NpBaRbS4 (I4mm, tetragonal)
functional: r2SCAN+rVV10
Rb 4p PDOS per atom integrated over occupied states: 6.0
DOS-weighted average of E − E_VBM over occupied Rb 4p states: -10.23 eV
Ba 5p PDOS per atom integrated over occupied states: 6.0
DOS-weighted average of E − E_VBM over occupied Ba 5p states: -12.87 eV
Np 6d PDOS per atom integrated over occupied states: 2.7
Np 5f PDOS per atom integrated over occupied states: 3.9

RhMg3Sr (P2_1/m, monoclinic)
functional: r²SCAN
intensity reflection coefficient at 450 nm: 60 %
intensity reflection coefficient at 550 nm: 61 %
intensity reflection coefficient at 633 nm: 67 %
intensity reflection coefficient at 650 nm: 68 %

ZrY2LaO (P4/mmm, tetragonal)
functional: r²SCAN
mean Bader basin volume V_Bader of La: 27.7 Å3
mean Bader basin volume V_Bader of Y: 20.1 Å3
mean Bader basin volume V_Bader of Zr: 38.1 Å3
mean Bader basin volume V_Bader of O: 12.8 Å3

ReK3TeO8 (R3m, rhombohedral)
functional: HSE06
theoretical Eg^dir: 4.85 eV
theoretical band gap including spin-orbit coupling: 4.79 eV
theoretical direct gap Eg,dir with spin-orbit coupling included: 4.83 eV

SnAg2Ba (R-3m, rhombohedral)
functional: r²SCAN
Sn 5p PDOS per atom integrated over occupied states: 3.8
normalized first moment of the occupied Sn 5p projected density of states about EF: -2.32 eV

Ru2Sc5 (C2/c, monoclinic), Mössbauer hyperfine parameters of 99Ru
functional: r²SCAN
isomer shift at Ru nuclei with respect to a metallic Ru absorber: 0.38 mm/s
signed quadrupole coupling constant (QCC) of Ru: 0.49 mm/s
Ru-site Vzz: 6.37 ×10²¹ V/m²
asymmetry parameter η of the Ru EFG tensor: 0.25

Bi2Pt3Te2 (C2/m, monoclinic)
functional: r²SCAN
ε″ (interband, 0.5 eV): 64
ε″ (interband, 0.75 eV): 50
ε″ (interband, 1 eV): 45
ε″ (interband, 1.25 eV): 38
ε″ (interband, 1.5 eV): 30
ε″ (interband, 2 eV): 21

C5H6N2O5 (P-1, triclinic)
functional: r2SCAN+rVV10
electron effective mass me* (13° off the b-axis): 3.4 m_0
effective electron mass at 20° to the a* axis: 5.0 m_0
electron effective mass in a direction tilted 2 degrees from the perpendicular to the ab plane: 38 m_0

Al5Cu7Ti (Imm2, orthorhombic)
functional: r²SCAN
formation enthalpy: -0.3 eV per atom

Zn2Au4MgY (R-3m, rhombohedral)
functional: r²SCAN
Fermi-level DOS including spin-orbit effects: 0.39 per eV per atom

IrCuCa2O6 (C2/m, monoclinic)
functional: r²SCAN
magnitude of the Cu spin magnetic moment with spin-orbit coupling: 0.55 μ_B
magnitude of the Ir spin magnetic moment with spin-orbit coupling: 0.99 μ_B

Sc2Fe (C2/m)
functional: r²SCAN
unscreened plasma frequency: 1.71 eV
rms electron group velocity at EF: 1.72 ×10⁵ m/s
ρ0λ product: 32.4 ×10⁻¹⁶ Ω m²
minimum plasma frequency: 1.44 eV
ωp,max: 2.09 eV
electrical resistivity times electron mean free path (ρ·λ) for transport along the best axis: 24.5 ×10⁻¹⁶ Ω m²

YSbTe (Pnma, orthorhombic)
functional: r2SCAN+rVV10 shifted to the HSE06 gap
theoretical optical absorption onset relative to Eg: 0.55 eV
lowest photon energy with direct absorption coefficient α_dir ≥ 10 μm⁻¹: 1.22 eV
direct absorption coefficient at 589 nm: 33 per μm
limiting efficiency of a 0.5-micrometre-thick solar cell based on the direct absorption spectrum: 8.9 %

Ti2Ni9In (P4/mmm)
functional: r²SCAN
formation enthalpy: -0.3 eV per atom

cinnabar (HgS) (P3221)
functional: r2SCAN+rVV10 shifted to the HSE06 gap
refractive index for 589 nm light polarised normal to the c axis: 2.89
index of refraction along c at a wavelength of 589 nm: 3.16
observed: refractive index = 2.6018 (at 10000 nm, in the basal plane, 295 K), refractive index = 3.256 (at 620 nm, along c, 295 K)

C5H6Cl2HgI2N2 (P-1, triclinic)
functional: r2SCAN + spin-orbit coupling
valence-band spin-splitting energy: 0.00 meV
α (VB spin splitting): 0.00 eV Å
CB spin splitting: 0.00 meV
conduction band spin splitting parameter αc: 0.00 eV Å

PuIn2KI6 (R3, rhombohedral)
functional: r2SCAN+rVV10
magnitude of the Pu spin magnetic moment with spin-orbit coupling: 4.76 μ_B
total spin moment (SOC included): 4.87 μB per formula unit

SnFrBr3 (Pm-3m, cubic)
functional: r2SCAN+rVV10 shifted to the HSE06 gap
static refractive index n(0): 2.55
electronic dielectric constant: 6.52
589 nm refractive index: 2.71
lowest photon energy with direct absorption coefficient α_dir ≥ 1 μm⁻¹: 0.76 eV
theoretical optical absorption onset relative to Eg: 0.04 eV
lowest photon energy with direct absorption coefficient α_dir ≥ 10 μm⁻¹: 1.88 eV

CdTe (P6422)
functional: r2SCAN+rVV10
electron effective mass in the ab plane: 0.088 m_0
electron effective mass me* along the c direction: 0.066 m_0
observed: CdTe (F-43m): electron mass = 0.11 m_e (298 K); CdTe (cubic, F-43m): electron mass = 0.096 m_e

MgPoB2O6 (R-3, rhombohedral)
functional: r²SCAN
m*_DOS (electrons): 4.3 m_0
effective density of states at the conduction band edge at room temperature: 2.2e+20 cm⁻³
energy separation between the two lowest conduction bands: 0.20 eV
hole effective mass mh*: 2.5 m_0
hole density-of-states effective mass: 12 m_0
300 K effective density of valence-band states NV: 9.8e+20 cm⁻³

CsPbBF4Br2 (P-4m2, tetragonal)
functional: HSE06
theoretical Eg^dir: 3.97 eV
theoretical band gap including spin-orbit coupling: 2.71 eV
theoretical direct gap Eg,dir with spin-orbit coupling included: 2.94 eV

C12H16F6N2O4V2 (P-1, triclinic)
functional: r2SCAN+rVV10
m*_DOS (electrons): 10 m_0
effective density of states at the conduction band edge at room temperature: 8.2e+20 cm⁻³
energy difference from the first conduction band to the next with the same spin: 0.00 eV
hole density-of-states effective mass: 27 m_0
300 K effective density of valence-band states NV: 3.4e+21 cm⁻³
VB1–VB2 splitting in the spin channel of the VBM: 0.00 eV

InCuRuSc (Pmmm, orthorhombic)
functional: r²SCAN
In 5s PDOS per atom integrated over occupied states: 1.1
normalized first moment of the occupied In 5s projected density of states about EF: -6.72 eV
In 5p PDOS per atom integrated over occupied states: 2.5
normalized first moment of the occupied In 5p projected density of states about EF: -3.35 eV

Cd2Fr3Cl7 (I4/mmm, tetragonal)
functional: r2SCAN+rVV10
VB1–VB2 splitting: 0.00 eV